monoclinic Hf3 Ir4 Sn4 Zr1 (space group Pm, monoclinic); DFT (PBEsol); V/N: 19.0 Å³/atom
cubic Bi1 Ni1 Zr1 (space group F-43m, cubic); r2SCAN meta-GGA; V/N: 20.3 Å³/atom
SrCO3 (space group R32); HSE06 hybrid DFT; V/N: 14.6 Å³/atom [observed: SrCO3 (Pnma): volume 12.95 Å³/atom (diffraction)]
monoclinic Li3 P1 Se2 Te2 (space group Pc, monoclinic); DFT (PBEsol); V/N: 25.5 Å³/atom